Formula & Symmetry & observed & Functional & Result \\
\hline
delafossite AgInO2 & R-3m & a = 3.277, c = 18.878 Å (diffraction) & r²SCAN+D3 & a 3.269 Å; cell parameter along the c axis 18.922 Å \\
cristobalite-like BPO$_4$ & - & a = 4.341, c = 6.653 Å (H0_7) & optB88-vdW & a 4.332 Å; cell parameter along the c axis 6.696 Å \\
HoAu2 & I4/mmm & a = 3.676, c = 8.934 Å (CaC2 type) & revPBE+D3 & a 3.650 Å; cell parameter along the c axis 8.936 Å \\
ScCu$_2$ & #139 & - & vdW-DF-cx & a 3.266 Å; cell parameter along the c axis 8.254 Å \\
cattierite (CoS$_2$) & - & a = 5.523 Å (pyrite) & r²SCAN+D4 & a 5.504 Å \\
hcp Tb & - & a = 3.606, c = 5.708 Å (hcp, 298 K) & B3LYP & a 3.672 Å; cell parameter along the c axis 5.826 Å \\
Y$_5$Pb$_3$ & #193 & - & B3LYP & a 9.096 Å; cell parameter along the c axis 6.749 Å \\
Cs2ZnSn3Se8 & P212121 & a = 7.815, b = 12.653, c = 18.375 Å (293 K, diffraction, on the paper's own axes) & r²SCAN0 & a 7.885 Å; length of lattice vector b 13.088 Å; cell parameter along the c axis 18.520 Å \\
Cs4Ge(P2Se6)2 & Pca21 & a = 14.327, b = 7.62, c = 24.63 Å (293 K, diffraction, on the paper's own axes) & r²SCAN+D4 & a 14.463 Å; length of lattice vector b 7.648 Å; cell parameter along the c axis 24.776 Å \\
rock-salt LaS & - & a = 5.854 Å & SCAN & a 5.879 Å \\
jeppeite (K$_2$Ti$_6$O$_{13}$) & - & - & AM05 & a 15.629 Å; length of lattice vector b 3.784 Å; cell parameter along the c axis 9.117 Å; β angle 99.96 deg \\
Gd-211 (BaGd$_2$CuO$_5$) & - & a = 12.321, b = 5.724, c = 7.226 Å (diffraction, on the paper's own axes) & DFT (LDA) & a 12.050 Å; length of lattice vector b 5.611 Å; cell parameter along the c axis 7.084 Å \\
Sc$_3$CrO$_6$ & #148 & a = 8.82, c = 10.22 Å & DFT-PBE & a 8.823 Å; cell parameter along the c axis 10.275 Å \\
CoSb$_3$ & #204 & a = 9.035 Å (skutterudite, 298 K) & optB86b-vdW & a 9.063 Å \\
Ba$_2$GaSe$_4$ & #14 & a = 13.239, b = 6.431, c = 20.643 Å (single crystal, single-crystal X-ray diffraction, on the paper's own axes) & revTPSS & a 13.287 Å; length of lattice vector b 6.474 Å; cell parameter along the c axis 20.637 Å; β angle 104.05 deg \\
sylvanite AgAuTe$_4$ & - & b = 4.478 Å (X-ray structure refinement, on the paper's own axes) & DFT-r2SCAN & a 9.005 Å; length of lattice vector b 4.605 Å; cell parameter along the c axis 10.259 Å; β angle 123.94 deg \\
half-Heusler GdPdBi & - & a = 6.68 Å (single crystal, XRD on crystal facets) & optB88-vdW & a 6.767 Å \\
Heusler Pd$_2$HfIn & - & a = 6.534 Å (polycrystal, powder X-ray diffraction) & AM05 & a 6.495 Å \\
Co2TiGa & Fm-3m & a = 5.85 Å (Heusler) & DFT-r2SCAN & a 5.827 Å \\
K$_2$CuIn$_3$Se$_6$ & #15 & - & r²SCAN+D3 & a 11.467 Å; length of lattice vector b 11.475 Å; cell parameter along the c axis 21.201 Å; β angle 97.86 deg \\
Cu2ZnSiS4 & Pmn21 & a = 7.437, b = 6.4, c = 6.139 Å (single crystal, 296 K, single-crystal X-ray diffraction, on the paper's own axes) & revTPSS & a 7.315 Å; length of lattice vector b 6.413 Å; cell parameter along the c axis 6.128 Å \\
Ag$_3$VO$_4$ & #15 & a = 10.176, b = 4.978, c = 10.214 Å (single crystal, 100 K, single-crystal X-ray diffraction, on the paper's own axes) & rev-vdW-DF2 & a 10.072 Å; length of lattice vector b 5.047 Å; cell parameter along the c axis 10.133 Å; β angle 115.45 deg \\
NaGe3P3 & Pmc21 & a = 3.628, b = 8.407, c = 10.332 Å (93 K, diffraction, on the paper's own axes) & RPBE & a 3.695 Å; length of lattice vector b 8.657 Å; cell parameter along the c axis 10.781 Å \\
CrF$_2$ & #14 & a = 3.505 Å (diffraction cell quoted from ICSD 31827, on the paper's own axes) & r²SCAN+U & a 3.570 Å; length of lattice vector b 4.679 Å; cell parameter along the c axis 5.533 Å; β angle 122.04 deg \\